DFT results

Formula  Space group  Case  measured  Theory  Remark  Result
calcium osmium ruthenium oxide (CaOsRuO6)  P312  -  -  MACE-MPA-0 (machine-learned potential)  without LO-TO splitting  highest Γ-point phonon frequency 583 cm⁻¹
lead oxide (PbO2)  I4/m  -4.5% uniaxial deformation along [110], cell otherwise fixed  -  GGA-PBEsol  -  E_strained − E_unstrained 9.014 meV/atom; uniaxial tensile stress (negative in compression) -3.627 GPa
manganese mercury chloride (MnHgCl2)  C2/m  -  -  HISS  -  magnetic moment 0.00 μ_B/atom
W-Mo compound W3Mo5  P4/mmm  -  -  HSE  doubtful  N(E) within ~0.2 eV of E_F 0.394 states/eV per atom
cadmium tin selenide (Cd3SnSe4)  I-42m  -2% axial strain in the [100] direction  -  mBEEF  -  E_strained − E_unstrained 0.804 meV/atom; uniaxial tensile stress (negative in compression) -0.340 GPa
Ba2As  I4/mmm  +3% biaxial strain in the (100) plane, other dimensions held  -  HSE03  -  calculated E_gap 0.00 eV
zirconium platinum ruthenium silicide (Zr2PtRuSi2)  Pmn21  -  -  PET-OMAD-S (machine-learned potential)  without LO-TO splitting  highest Γ-point phonon frequency 386 cm⁻¹
tetradymite-type Sb2SeTe2  R-3m  P = 4 GPa  Sb2SeTe2 (rhombohedral tetradymite-type, R-3m) at ambient pressure: highest zone-centre phonon 168 cm⁻¹ (300 K, polarised micro-Raman)  vdW-DF3-opt2  without LO-TO splitting  highest Γ-point phonon frequency 184 cm⁻¹
cesium potassium beryllium arsenide (Cs2K2BeAs2)  R-3m  -  -  r2SCAN+D3(BJ)  -  m_e* 0.30 m0
V-Zn compound V3Zn4  P6/mmm  -  -  HSE  -  formation enthalpy 0.17 eV/atom
zinc aluminum bismuth oxide (Zn2AlBiO6)  R3  -3% (11-20) biaxial strain  -  r²SCAN  -  E_strained − E_unstrained 17.96 meV/atom; avg. in-plane stress (+ = tension) -9.268 GPa
copper indium iron sulfide (Cu3In2FeS6)  C2  -  -  mBEEF  not the ground state  N(E) within ~0.4 eV of E_F 0.239 states/eV per atom; spin polarisation in the vicinity of the Fermi level -34.32 %; largest on-site spin moment 3.603 μ_B